Simulation summary

According to PBE, Pd (space group Fm-3m) has a c44 of 63.25 GPa, a Poisson's ratio νH in the Hill approximation of 0.383, a longitudinal sound speed in the polycrystalline material of 4.413 km/s, a polycrystalline transverse sound velocity of 1.923 km/s and a ΘD (elastic) of 260.4 K. Measurements on it find a C44 of 71.37 GPa (single crystal, 293 K, ultrasonic), a Poisson's ratio of 0.39 (polycrystal, 295 K), a longitudinal speed of sound of 4372 m/s (polycrystal, 293 K), a transverse speed of sound of 1900 m/s (fcc) and a Debye temperature of 278.3 K (polycrystal, calorimetric, Heat capacity at 1.4-4.2 K).
According to PET-OMat-S+D3(BJ) (machine-learned potential), In4Ga4S3Se5 (space group P3m1) has a c44 of 8.72 GPa and a Poisson's ratio νH in the Hill approximation of 0.267.
According to PET-OMat-S (machine-learned potential), Pd2NCl (space group No. 115) has a c44 of 2.15 GPa, a Poisson's ratio νH in the Hill approximation of 0.434, a longitudinal sound speed in the polycrystalline material of 4.049 km/s, a polycrystalline transverse sound velocity of 1.380 km/s and a ΘD (elastic) of 186.0 K.
According to PET-MAD-S 1.6 (machine-learned potential), TiSiC2 (space group P3m1) has a c44 of 76.34 GPa, a Poisson's ratio νH in the Hill approximation of 0.258, a longitudinal sound speed in the polycrystalline material of 9.554 km/s, a polycrystalline transverse sound velocity of 5.458 km/s and a ΘD (elastic) of 795.7 K.
According to revTPSS, molybdenum has a c44 of 117.5 GPa, a Poisson's ratio νH in the Hill approximation of 0.293, a longitudinal sound speed in the polycrystalline material of 6.681 km/s, a polycrystalline transverse sound velocity of 3.614 km/s and a ΘD (elastic) of 481.2 K. Measurements on it find a C44 of 108.9 GPa (bcc, 298 K), a Poisson's ratio of 0.32, a longitudinal speed of sound of 6475 m/s (293 K), a transverse speed of sound of 3350 m/s, or 3.35 km/s (bcc) and a Debye temperature of 375 K (average value).
According to MACE-MPA-0 (machine-learned potential), FeCoSn2 (space group P6/mmm) has a c44 of 57.87 GPa.
At the PET-OMat-S (machine-learned potential) level, Ga3PAsSb (space group No. 156) (lattice fixed to that of In3PAsSb) shows a c44 of 24.02 GPa, a Poisson's ratio νH in the Hill approximation of 0.021, a longitudinal sound speed in the polycrystalline material of 3.531 km/s, a polycrystalline transverse sound velocity of 2.470 km/s and a ΘD (elastic) of 254.8 K.
According to PBEsol, platinum has a c44 of 78.09 GPa, a Poisson's ratio νH in the Hill approximation of 0.394, a longitudinal sound speed in the polycrystalline material of 4.185 km/s, a polycrystalline transverse sound velocity of 1.749 km/s and a ΘD (elastic) of 238.8 K. In the lab, Pt (Fm-3m) shows a C44 of 77 GPa (extrapolated to 0 K), a Poisson's ratio of 0.39 (298 K), a longitudinal speed of sound of 4152 m/s (polycrystal), a transverse speed of sound of 1730 m/s (293 K) and a Debye temperature of 229 K.
At the PET-OMAD-S (machine-learned potential) level, wurtzite InAs (space group P63mc) shows a c44 of 21.40 GPa, a Poisson's ratio νH in the Hill approximation of 0.299, a Vickers hardness HV from an empirical formula of 3.671 GPa, a longitudinal sound speed in the polycrystalline material of 3.901 km/s, a polycrystalline transverse sound velocity of 2.089 km/s and a ΘD (elastic) of 228.0 K. Experimentally, InAs (F-43m) has a Poisson's ratio of 0.282 (isotropic average of measured elastic constants), a longitudinal speed of sound of 4.28 km/s and a transverse speed of sound of 2.35 km/s. Experimentally, InAs (sphalerite, F-43m) has a Vickers hardness of 3.3 GPa. Experimentally, InAs (zincblende, F-43m) has a Debye temperature of 251 K (0 K, from elastic constants).
At the PET-OMAD-S (machine-learned potential) level, Lu3C2I (space group P-3m1) shows a c44 of 52.49 GPa, a Poisson's ratio νH in the Hill approximation of 0.198, a longitudinal sound speed in the polycrystalline material of 4.119 km/s, a polycrystalline transverse sound velocity of 2.528 km/s and a ΘD (elastic) of 315.1 K.
At the PET-OMat-S (machine-learned potential) level, Co2PI (space group No. 187) shows a c44 of 5.86 GPa and a Poisson's ratio νH in the Hill approximation of 0.400.
According to PET-OMat-S (machine-learned potential), RuIrNi2Si8 (space group No. 123) has a c44 of 54.04 GPa, a Poisson's ratio νH in the Hill approximation of 0.367, a longitudinal sound speed in the polycrystalline material of 5.896 km/s, a polycrystalline transverse sound velocity of 2.701 km/s and a ΘD (elastic) of 372.9 K.
According to SevenNet-0 (machine-learned potential), wurtzite magnesium monoxide (space group No. 186) has a c44 of 49.46 GPa, a Poisson's ratio νH in the Hill approximation of 0.324, a longitudinal sound speed in the polycrystalline material of 7.811 km/s, a polycrystalline transverse sound velocity of 3.989 km/s and a ΘD (elastic) of 577.3 K. In experiments on MgO (Fm-3m), the transverse speed of sound is 6.03 km/s. In experiments on MgO (cubic, Fm-3m), the Poisson's ratio is 0.18. In experiments on MgO (periclase, Fm-3m), the Debye temperature is 946 K (single crystal). In experiments on MgO (rock salt, Fm-3m), the longitudinal speed of sound is 9.696 km/s (293 K, Hill average of single-crystal constants, resonance).
At the PBEsol level, fcc titanium shows a c44 of 58.92 GPa, a Poisson's ratio νH in the Hill approximation of 0.353, a longitudinal sound speed in the polycrystalline material of 5.861 km/s, a polycrystalline transverse sound velocity of 2.793 km/s and a ΘD (elastic) of 366.2 K. In the lab, Ti (P63/mmc) shows a Poisson's ratio of 0.34 (>99% purity) and a longitudinal speed of sound of 6100 m/s (298 K). In the lab, Ti (hcp, P63/mmc) shows a transverse speed of sound of 3.039 km/s (polycrystal, textured rolled and annealed plate). In the lab, Ti (α, A3, P63/mmc) shows a Debye temperature of 415 K.
According to PET-OMat-S (machine-learned potential), RuCo2Ni2Si10 (space group No. 160) has a c44 of 48.88 GPa.
According to PET-OMat-S (machine-learned potential), ScBi2FeO6 (space group R3) (remark: not the ground state) has a c44 of 44.81 GPa, a Poisson's ratio νH in the Hill approximation of 0.296, a longitudinal sound speed in the polycrystalline material of 4.699 km/s, a polycrystalline transverse sound velocity of 2.528 km/s and a ΘD (elastic) of 353.2 K.
At the PET-OMAD-S (machine-learned potential) level, Ge7C (space group No. 156) shows a c44 of 40.22 GPa.
According to PET-OMat-S (machine-learned potential), CeNiPdAl3 (space group No. 194) has a c44 of 73.24 GPa, a Poisson's ratio νH in the Hill approximation of 0.250, a longitudinal sound speed in the polycrystalline material of 5.575 km/s, a polycrystalline transverse sound velocity of 3.220 km/s and a ΘD (elastic) of 411.7 K.
According to MACE-MPA-0 (machine-learned potential), RuCoNiSi6 (space group No. 156) has a c44 of 41.76 GPa.
At the PET-OMat-S (machine-learned potential) level, Ge2SSe (space group No. 123) shows a c44 of 20.81 GPa, a Poisson's ratio νH in the Hill approximation of 0.285, a longitudinal sound speed in the polycrystalline material of 4.803 km/s, a polycrystalline transverse sound velocity of 2.632 km/s and a ΘD (elastic) of 314.1 K.
According to SevenNet-l3i5 (machine-learned potential), Al3As2Sb (space group No. 156) has a c44 of 23.31 GPa.
At the PET-MAD-S 1.6+D3(BJ) (machine-learned potential) level, Ge3Si3N8 (space group No. 166) shows a c44 of 187.7 GPa, a Poisson's ratio νH in the Hill approximation of 0.193, a Vickers hardness HV from an empirical formula of 32.13 GPa, a longitudinal sound speed in the polycrystalline material of 10.06 km/s, a polycrystalline transverse sound velocity of 6.209 km/s and a ΘD (elastic) of 984.0 K.
According to SevenNet-0 (machine-learned potential), PbFe2SnO6 (space group P4/mmm) has a c44 of 32.08 GPa.
According to RPBE, beta′-ZnAg has a c44 of 48.11 GPa and a Poisson's ratio νH in the Hill approximation of 0.381. When it is measured, the C44 is 54.8 GPa (ultrasonic pulse-echo data of Matsuo 1980).